| Compound | Space group | Method | Remark | Result | experiment |
|---|---|---|---|---|---|
| Pd4InSb12 | #204 | r2SCAN | - | bulk modulus K 77 GPa | - |
| LaP3O9 | #20 | r2SCAN | - | r2SCAN-calculated ε_inf 2.65 | - |
| Cs3BeHBr4 | #12 | HSE06+D3 | - | computed band-gap energy 5.81 eV | - |
| NaNi2AlO6 | #12 | PBEsol | - | calculated density 3.83 g/cm³ | - |
| AgZn2InTe4 | #121 | r2SCAN | - | formation energy from the elements -0.46 eV per atom | - |
| PdBi2 | Pnnm | r2SCAN | - | formation energy from the elements -0.20 eV per atom | - |
| Ba13Ni2In4 | Immm | r2SCAN | - | calculated density 4.08 g/cm³; formation energy ΔE_cp relative to the most competing phases 122 meV atom⁻¹; crystal binding energy relative to isolated atoms 2.56 eV per atom; DOS(E_F) 0.64 per eV per atom | - |
| Zr3InC | #221 | r2SCAN | - | mean atomic volume 19.1 Å³/atom | - |
| Al3VO6 | #148 | r2SCAN+U | the magnetic order is undecided | total magnetic moment per atom 0.00 Bohr magnetons per atom | - |
| CsNaMn2As2 | #129 | r2SCAN+rVV10 | - | mean atomic volume 25.9 Å³/atom | - |
| Li3Ge | C2/m | PBE | - | calculated density 2.55 g/cm³; formation energy ΔE_cp relative to the most competing phases 11 meV atom⁻¹; crystal binding energy relative to isolated atoms 2.48 eV per atom; DOS(E_F) 0.25 per eV per atom | - |
| Cu2ZnGeSe4 | I-4 | HSE06 | - | mean atomic volume 22.1 Å³/atom | Cu2ZnGeSe4 (I-42m): volume 21.73 Å³/atom (diffraction) |
| BaAcMgTaO6 | #82 | r2SCAN | - | computed band-gap energy 4.68 eV | - |
| elpasolite-type Cs2AgInF6 | - | DD-r2SCANH with spin-orbit coupling | - | computed band-gap energy 6.79 eV | - |
| Li2Mn5Ga5 | #164 | r2SCAN | - | shear modulus G 36 GPa; tensile modulus 92 GPa | - |
| LaNiPt4 | #187 | r2SCAN | - | calculated density 15.17 g/cm³; crystal binding energy relative to isolated atoms 5.97 eV per atom; DOS(E_F) 0.69 per eV per atom | - |
| V3Mo2GaC4 | #187 | r2SCAN | - | computed band-gap energy 0.00 eV | - |
| CaZnMn2O4 | #65 | PBE+U | - | mean atomic volume 11.7 Å³/atom | - |
| ordered Hg0.5Zn0.5Te | #122 | r2SCAN+rVV10 | - | bulk modulus K 48 GPa | - |
| KAs2Te | #11 | HSE06 | - | computed band-gap energy 1.44 eV | - |
| K3Mg2Ti2F13 | #38 | r2SCAN+U | - | highest magnetic moment on any atom 0.68 μB; magnetisation μ_0M 0.00 T; energy of the lowest non-ferromagnetic order relative to the ferromagnetic state -21 meV per magnetic atom | - |
| LuAl3O6 | #146 | r2SCAN | - | total magnetic moment per atom 0.00 Bohr magnetons per atom | - |
| BeCO3 | #33 | r2SCAN | - | mean atomic volume 10.1 Å³/atom | - |
| TbMg2 | #194 | PBE | - | bulk modulus K 42 GPa | - |